Hf2Zr2NbN5 (space group #160), -4.5% biaxial strain in the (0001) plane
functional: DFT (PBE)
ε_⊥ (normal to the (0001) plane): 4.346 %

3R-NbS2 (space group #160)
functional: DFT-LDA
D(E) averaged from about 0.2 eV below to about 0.2 eV above E_F: 0.838 states/eV per atom
average Fermi velocity: 2.646 10⁵ m/s

beta-FeB (space group #62)
functional: DFT (PBE)
D(E) averaged from about 0.2 eV below to about 0.2 eV above E_F: 0.797 states/eV per atom
DOS spin polarization near E_F: -69.97 %
max. atomic spin moment m_s: 1.258 μB
measured: ordered moment = 1.1 μB (for Fe, 4 K, magnetisation)

ScTlS2 (space group #194), +2% biaxial strain in the (10-10) plane, other dimensions held
functional: DFT (PBEsol)
static k value: 35

CoTa2O6 (space group P42/mnm)
functional: r2SCAN meta-GGA
max. atomic spin moment m_s: 2.700 μB

Si2GeO6 (space group #21), +0.8% uniaxial strain along [100]
functional: DFT (PBEsol)
lattice parameter a: 5.184 Å
unit-cell parameter b: 9.036 Å
c-axis length: 5.645 Å
mass density: 2.823 g/cm3
avg. NN distance r_NN: 1.632 Å
shortest Si nearest-neighbour distance: 1.617 Å

W2Mo2S3Se5 (space group P3m1), at 4 GPa
functional: GFN1-xTB (tight binding)
computed smallest valence-to-conduction band gap at the same k-point: 1.303 eV

ZrPN3 (space group #38)
functional: DFT (PBEsol)
Debye temperature from elastic constants: 537.8 K

Sn3Ge3As8 (space group #166), at 2 GPa
functional: r2SCAN+D3(BJ)-ATM
D(E) averaged from about 0.4 eV below to about 0.4 eV above E_F: 0.484 states/eV per atom

Ga3AlN4 (space group #215), -0.5% uniaxial strain along [111]
functional: GFN1-xTB (tight binding)
volume: 13 Å³ per atom

BaMg2P2 (space group #164), +2.4% biaxial strain in the (10-10) plane
functional: SCAN
computed E_gap: 1.3 eV

face-centered cubic Au
functional: PBE+D3
bulk modulus K: 154 GPa
measured: bulk modulus = 167 GPa (fcc, ultrasonic)

dyscrasite (Ag3Sb) (space group #25), +2% biaxial strain in the (100) plane
functional: r2SCAN meta-GGA
remark: doubtful
average Fermi velocity: 8.204 10⁵ m/s
total energy per atom referenced to zero strain: 4.791 meV atom⁻¹

Ga4SeS3 (space group #187)
functional: GLLB-SC
computed E_gap: 2.2 eV

CdZnSeTe (space group #160), -1.2% biaxial strain in the (10-10) plane
functional: DFT (PBE)
remark: without LO-TO splitting
highest-frequency Γ mode without LO–TO splitting: 202 cm-1

C49-TiSi2
functional: DFT (PBEsol)
distance from Si to its farthest first-shell neighbor: 3.101 Å

ScGe2SbTe5 (space group #156)
functional: DFT-LDA
volume: 28 Å³ per atom

cubic SrSnO3
functional: DFT (PBE)
bulk modulus K: 142 GPa

SnGe3Te4 (space group #12)
functional: r2SCAN meta-GGA
mean distance d_avg of the 6 nearest atoms from the Te site: 3.039 Å

Mg3Zn2O5 (space group #71)
functional: HSE06 hybrid DFT
computed smallest valence-to-conduction band gap at the same k-point: 4.543 eV

WSSe (space group P-6m2), +1.6% biaxial strain in the (0001) plane
functional: PET-MAD-S 1.6+D3(BJ) (machine-learned potential)
total energy per atom referenced to zero strain: 8.455 meV atom⁻¹
mean in-plane stress (negative in compression): 4.289 GPa

KLaSn2Te6 (space group #123)
functional: PW91
volume: 39 Å³ per atom

PbSnO2 (space group #99), +2.4% biaxial strain in the (001) plane
functional: rev-vdW-DF2
lowest optical-branch frequency at the BZ center (negative for an imaginary mode): 94.11 cm-1

InScAl2O6 (space group #14), -0.5% biaxial strain in the (001) plane
functional: DFT (PBE)
lowest optical-branch frequency at the BZ center (negative for an imaginary mode): -88.34 cm-1